Simulation summary

Compound & Space group & Method & Volume [Å³/atom] & measured \\
\hline
pyrite-type MgTe2 & Pa-3 & r2SCAN+rVV10 & 29.1 & volume 28.89 Å³/atom (diffraction) \\
Zn4B6O12Se & I-43m & DFT (r2SCAN) & 9.8 & volume 9.85 Å³/atom (100 K, diffraction) \\
orthorhombic BaP$_{4}$Te$_{2}$ & Pnma & r2SCAN+rVV10 & 27.3 & volume 27.01 Å³/atom (diffraction) \\
YScMg6 & P4/mmm & DFT (r2SCAN) & 23.6 & - \\